Simulation summary

As measured, MgS (Fm-3m) has a volume of 17.61 Å³/atom (diffraction). With r2SCAN meta-GGA, we obtain for zincblende magnesium sulphide a volume of 22.8 Å³/atom.
When Ba2MgWO6 (Fm-3m) is measured, the volume is 13.35 Å³/atom (diffraction). With rVV10, we obtain for cubic double perovskite barium magnesium tungstate a volume of 13.7 Å³/atom.
With HSE06+D3, we obtain for Pb2Nb2O3(SeO3)4 (C2/c) a lattice constant a of 26.422 Å, a lattice constant b of 6.966 Å, a lattice constant c of 7.635 Å and a cell angle β of 94.35 degrees.
In experiments on YGa (Cmcm), a = 4.302, b = 10.86, c = 4.073 Å (diffraction, on the paper's own axes). Calculations on YGa (Cmcm, No. 63) with vdW-DF3-opt2 yield a lattice constant a of 4.302 Å, a lattice constant b of 10.827 Å and a lattice constant c of 4.038 Å.
As measured, PtS (P42/mmc) has an optical gap of 0.8 eV (tetragonal, B17, polycrystal). Calculations on platinum monosulfide (P4_2/mmc, No. 131) (r2SCAN-optimized structure) with r²SCAN with its own U and V yield a theoretical band gap of 1.88 eV.
As measured, SmFeO3 (Pnma) has a = 5.592, b = 7.708, c = 5.399 Å (296 K, diffraction, on the paper's own axes). With revPBE, we obtain for orthorhombic perovskite samarium ferrite a lattice constant a of 5.732 Å, a lattice constant b of 7.789 Å and a lattice constant c of 5.428 Å.
As measured, KH (Fm-3m) has a volume of 23.15 Å³/atom (diffraction). With vdW-DF2, we obtain for rock-salt potassium hydride a volume of 22.7 Å³/atom.
With HSE06+D3, we obtain for beryllium telluride (F-43m, No. 216) a static dielectric constant of 7.8.
Experiment gives Ge (Fd-3m) a refractive index of 4 (rounded). With HSE06+D3, we obtain for germanium (remark: of the electrons alone, at long wavelengths) a refractive index of 3.85 and a birefringence of 0.000.
Experimentally, LaPd2As2 (I4/mmm) has a Debye temperature of 261 K (ThCr2Si2 type, collapsed tetragonal, calorimetric). With r²SCAN0, we obtain for LaPd2As2 (I4/mmm, No. 139) a Debye temperature of 291 K.
Calculations on KCu4AsS4 (P2_1, No. 4) with r²SCAN+D3 yield a lattice constant a of 6.432 Å, a lattice constant b of 6.318 Å, a lattice constant c of 9.466 Å and a cell angle β of 102.45 degrees.
When LiCrGe2O6 (P21/c) is measured, a = 9.792, b = 8.715, c = 5.335 Å (monoclinic pyroxene, low-temperature, 2 K, neutron powder diffraction, on the paper's own axes). Calculations on clinopyroxene LiCrGe2O6 (P2_1/c, No. 14) with LAK yield a lattice constant a of 9.593 Å, a lattice constant b of 8.833 Å, a lattice constant c of 5.405 Å and a cell angle β of 103.00 degrees.